Calculated properties

When NiFe (P4/nmm) (+2% biaxial strain in the (110) plane, other dimensions held) is calculated with vdW-DF, the computed bandgap is 0.00 eV.
We ran PW91 on ZrTiSi2 (Pmc21) and found that its computed bandgap is 0.00 eV.
When TaLaO4 (I-4m2) (+0.5% axial strain in the [110] direction) is calculated with optB88-vdW, the computed bandgap is 2.17 eV.
We ran HSE06@PBE on 4H-ZnS (P63mc) (+0.8% biaxial strain in the (0001) plane) and found that its computed bandgap is 3.12 eV. Experimentally, unstrained ZnS (4H, P63mc) has a band gap of 3.85 eV.
We ran GW (G0W0@PBE) on AlScB2N4 (Pm) and found that its computed bandgap is 3.29 eV.
We ran LDA on WO3 (Pm-3m) (+2% axial strain in the [001] direction) and found that its computed bandgap is 0.46 eV. In the lab, unstrained WO3 (P21/c) shows a band gap of 2.7 eV.
When ordered AlSb0.25As0.75 (P-43m) (-1.5% axial strain in the [001] direction) is calculated with SCAN, the computed bandgap is 0.97 eV.
When InGa3As2Sb2 (Cmm2) (+2% biaxial strain in the (001) plane) is calculated with LDA, the computed bandgap is 0.00 eV.
We ran HSEsol on a sheet of SnGeBi4Te8 (+2% uniaxial strain in its plane, at right angles to a shortest lattice vector, other dimensions held) (remark: doubtful: the step to a band edge, which was taken from another method's bands, may not hold here) and found that its computed bandgap is 0.35 eV.
When D022-Ga3Ti (+0.8% (100) biaxial strain) is calculated with LDA, the computed bandgap is 0.00 eV. In the lab, unstrained Ga3Ti (tetragonal, I4/mmm) shows a band gap of 0 eV (a metal, no gap).
When CoTiGe (P-62m) (+0.75% (0001) biaxial strain) is calculated with PBEsol, the computed bandgap is 0.00 eV.
We ran LDA (VWN) on C11b AlCr2 (I4/mmm) and found that its computed bandgap is 0.00 eV.
When BiIn (Pmmn) is calculated with PBEsol, the computed bandgap is 0.00 eV.
We ran PW91 on orthorhombic tridymite (SiO2) (C2221) (+2% (001) biaxial strain) and found that its computed bandgap is 5.62 eV. Experiment gives unstrained SiO2 (phase not stated) a band gap of 9.0 eV (indirect).
When ScZrRu3Ni3 (P-4m2) (+1.6% uniaxial strain along [110]) is calculated with LAK, the computed bandgap is 0.00 eV.
We ran HSE06@PBE on ordered In0.5Al0.5Sb (P3m1) (33% unlike-species pairs, P3m1 ordering) and found that its computed bandgap is 1.02 eV.
We ran PBEsol on Al3NiRhPt (P3m1) and found that its computed bandgap is 0.00 eV.
When HfSSe (P2/m) is calculated with rev-vdW-DF2, the computed bandgap is 0.49 eV.
We ran HSE03 on NbRuBa2O6 (P4/mmm) (+3% [110] uniaxial strain, lateral dimensions fixed) and found that its computed bandgap is 0.00 eV.
We ran r2SCAN on a nanosheet of CoCdBr4 and found that its computed bandgap is 1.64 eV.
We ran GLLB-SC on K2SeBr6 (Fm-3m) (+1% biaxial strain in the (001) plane) and found that its computed bandgap is 2.84 eV.
We ran GW (G0W0@PBE) on MgBe2As2 (P-3m1) and found that its computed bandgap is 0.92 eV.
When YbGeP2 (P3m1) (pressure: 4 GPa) is calculated with r2SCAN (remark: 4f levels left out), the computed bandgap is 0.00 eV.
When NbMg14Ca (P-6m2) (-1.6% (0001) biaxial strain) is calculated with PBE, the computed bandgap is 0.00 eV.
When BN (P-6m2) (+3% (0001) biaxial strain) is calculated with HSE06@PBE, the computed bandgap is 5.47 eV. When unstrained BN (P-6m2) is measured, the optical gap is 6.04 eV (deep-UV cryogenic micro-photoluminescence of the exciton).
When AsNbO4 (Pna21) (+1.6% axial strain in the [001] direction) is calculated with GLLB-SC, the computed bandgap is 4.74 eV.
We ran HSE06@PBE on rock-salt KCl (Fm-3m) and found that its computed bandgap is 6.48 eV. Experimentally, it has a band gap of 8.7 eV (single crystal, direct).
We ran GW (G0W0@PBE) on TiSn3O8 (I-42m) and found that its computed bandgap is 2.65 eV.
When Ti2CaSrO6 (P4/mmm) is calculated with LDA+U, the computed bandgap is 2.18 eV.
We ran GLLB-SC on GaAlSb2 (R3m) and found that its computed bandgap is 0.69 eV.
When cubic SnBaO3 (Pm-3m) (relaxed from R3m) is calculated with HSE06@PBE, the computed bandgap is 2.51 eV. When it is measured, the band gap is 2.99 eV (cubic perovskite, single crystal, 298 K, indirect, melt-grown, undoped, optical absorption).
When NbTi2N3 (C2/m) (shear strain of +1.2% between the [010] and [100] directions) is calculated with revPBE, the computed bandgap is 0.00 eV.